Simulation summary

As measured, Pb (Fm-3m) has a shear modulus of 5.5 GPa (typical value), a Young's modulus of 15.7 GPa (fcc), a Poisson's ratio of 0.42 (approximate value), a C11 of 47.6 GPa (single crystal, 298 K) and a C12 of 42.3 GPa (at room temperature, on a single crystal).
Q: What does HSEsol give for Pb in No. 225?
A: The isotropic shear modulus is 14.3 GPa, the isotropic Young's modulus is 39.1 GPa, the isotropic Poisson's ratio is 0.372, the elastic constant C11 is 60.9 GPa, the elastic constant C12 is 46.1 GPa and the elastic constant C13 is 46.1 GPa.

Experimentally, UO2 (Fm-3m) has a shear modulus of 83 GPa (isotropic average of measured elastic constants), a Young's modulus of 230 GPa (ceramic), a Poisson's ratio of 0.324 (isotropic average of measured elastic constants), a C11 of 389.3 GPa (experiment of Fritz) and a C12 of 119 GPa (uraninite, 298 K).
Task: estimate the optB86b-vdW result for uraninite (UO₂).
Answer: isotropic shear modulus 93.6 GPa, isotropic Young's modulus 245 GPa, isotropic Poisson's ratio 0.308, elastic constant C11 386 GPa, elastic constant C12 126 GPa and elastic constant C13 126 GPa